compound, symmetry, system, method, computed electronic band gap [eV], measured
MoSSe, P63mc, "sheet, 2 layers", DFT-LDA, 0.81, "MoSSe (P3m1): optical gap 1.68 eV (film, 1 layer, photoluminescence)"
Al1 In2 N3, -, "film, in (100) orientation,, about 10 Å thick (on the ordered crystal's own axes), with Ga for the outermost In", GGA-PBE, 1.03, -
rock-salt PbTe, Fm-3m, "(001) surface, 13.1 Å film", HSE, 1.62, "bulk PbTe (rock salt, Fm-3m): band gap 0.19 eV (4 K, earlier experiment)"
Mg2Cd2HgTeSe4, C2, -, HSE06@PBE, 1.72, -
Hf2 S2 Se4 Zr1, Cm, -, TPSS, 0.66, -
FeSi-type ruthenium monosilicide, -, "(001) slab, 9.3 Å film", DFT-LDA, 0.00, bulk RuSi (P213): band gap 0.26 eV (electrical transport)
monoclinic zirconia, P21/c, "(001) slab, 5.2 Å film", DFT-LDA, 3.80, bulk ZrO2 (P21/c): band gap 5.5 eV
BVS4, I-4, "(100) surface, 5.1 Å film", HSE, 1.60, -
Ba2Pd4Bi3As, I4mm, -, rVV10, 0.00, -
Pb3 S2 Se1, P-3m1, "(11-20) slab, 8.4 Å film", WC, 1.20, -
MgAs2O6, P42/mnm, "(100) surface, 4.5 Å film", HSE06@PBE, 4.28, -
Pt1 Se1 Te1, P3m1, "two-dimensional crystal, 1 layer", PBE+D3(BJ), 0.00, -
Al2 O5 Si1, Cmcm, -, HSE06@PBE, 7.54, "Al2 O5 Si1 (Pnma): band gap 9.1 eV (single crystal, XPS valence edge plus core-level electron energy loss onset)"
Ni1 Ru1, -, "film, in (101) orientation,, about 8 Å thick ({111} on the underlying cubic axes), with Cu for the outermost Ni", GGA-PBE, 0.00, -
Ge2 Si21 Sn1, Cmm2, -, GLLB-SC, 0.55, -
Bi1 S3 Sb1, Cm, "two-dimensional crystal, 1 layer", HSE06@PBE, 1.78, -
rock salt barium sulfide, Fm-3m, -, GGA-PBEsol, 1.96, "band gap 3.81 eV (NaCl type, single crystal, 2 K, indirect, X conduction band to Gamma valence band)"
monoclinic InGaO3, C2/m, -, GGA-PBE, 1.46, "band gap 3.3 eV (β-Ga2O3 type, approximate)"
alumina, R3m, "(11-20) slab, 10.6 Å film", PBE0@PBE, 5.93, "bulk Al2O3 (α, R-3c): band gap 8.8 eV (300 K)"
Bi2 Li9 Sb1, Immm, "(001) slab, 14.0 Å film", HSE06@PBE, 1.28, -
MgZn3S2Te2, P3m1, "(11-20) surface, 6.3 Å film", GGA-PBE, 2.10, -
KNaH2, -, "(110) film, about 10 Å thick ({100} on the underlying cubic axes), with Tl for the outermost K", DFT-LDA, 1.39, -
zinc blende indium phosphide, -, "(110) slab, 12.5 Å film", PBE+D3(BJ), 1.14, bulk InP (F-43m): band gap 1.3 eV (300 K)
CoCuGe2, Pmn21, "(100) surface, 8.7 Å film", GGA-PBEsol, 0.00, -
B2 Co1 Ni1, Pmn21, -, r2SCAN+rVV10, 0.00, -
alpha-copper indium diselenide, -, "(110) slab, 6.2 Å film", GGA-PBEsol, 0.79, bulk CuInSe2 (I-42d): band gap 1.03 eV
Cu2 Se2 Tl1, I4/mmm, -, BLYP, 0.00, -
ordered Zr0.5Ti0.5Si2, Pmmn, "(010) slab, 5.4 Å film", PBE+rVV10L, 0.00, -
wurtzite indium nitride, -, "(11-20) slab, 7.1 Å film", DFT-LDA, 0.63, bulk InN (P63mc): band gap 0.69 eV
ordered Ta0.5Nb0.5Br2.5Cl1.5, P1, -, r2SCANh, 1.77, -
Br2 Cs2 I4 Sn1, Imm2, -, HSE06@PBE, 1.25, "Br2 Cs2 I4 Sn1 (alloy, Fm-3m): band gap 1.4 eV (film, from diffuse reflectance spectra)"
orthorhombic germanium monosulfide, -, -, rSCAN, 1.30, band gap 1.65 eV